## ordered CdS<sub>0.5</sub>Se<sub>0.5</sub> (space group P3m1), +1% biaxial strain in the (0001) plane, other dimensions held
optB88-vdW results
calculated band gap: 0.50 eV

## WSO6 (space group P4/mmm)
HSE results
calculated band gap: 0.00 eV

## HgBr2, sheet
HSE results
calculated band gap: 3.33 eV

## HgBr (space group P6<sub>3</sub>mc)
rev-vdW-DF2 results
calculated band gap: 0.00 eV

## Ge<sub>2</sub>Bi<sub>2</sub>Te<sub>5</sub> (space group Cm)
vdW-DF results
calculated band gap: 0.19 eV

## TiNb<sub>2</sub>Mo<sub>3</sub>Co<sub>7</sub> (space group R3m)
GGA-PBE results
calculated band gap: 0.00 eV

## CaTi<sub>2</sub>GeO<sub>6</sub> (space group Fm-3m)
optB88-vdW results
calculated band gap: 2.00 eV

## Mg<sub>2</sub>SO (space group P4/mmm), -1% biaxial strain in the (001) plane
GGA-PBE results
calculated band gap: 3.11 eV

## LaScO<sub>3</sub> (space group P3m1), on the lattice of LaYO3
B3LYP results
calculated band gap: 5.23 eV
observed: unstrained LaScO3 (Pnma): band gap 6.0 eV (onset of optical conductivity)

## SnGeSi4N8 (space group Pm), +0.8% biaxial strain in the (001) plane
GGA-PBE results
calculated band gap: 2.58 eV

## YAlN2 (space group P-6m2)
r²SCAN0 results
calculated band gap: 2.35 eV

## Sr<sub>2</sub>CeSnO<sub>6</sub> (space group P4/mmm)
HSE results
calculated band gap: 4.51 eV

## CaBe<sub>2</sub>As<sub>2</sub> (space group P-3m1), +2% uniaxial strain along [0001]
HSE06@PBE results
calculated band gap: 1.41 eV

## ordered Sc<sub>0.5</sub>In<sub>0.5</sub>N (space group R-3m), +3% biaxial strain in the (10-10) plane
GGA-PBEsol results
calculated band gap: 1.53 eV

## AuTl<sub>3</sub> (space group Pm-3n)
GGA-PBEsol results
calculated band gap: 0.00 eV

## ScTaIn<sub>2</sub>As<sub>2</sub> (space group F222), +2.25% biaxial strain in the (001) plane, other dimensions held
PW91 results
calculated band gap: 0.00 eV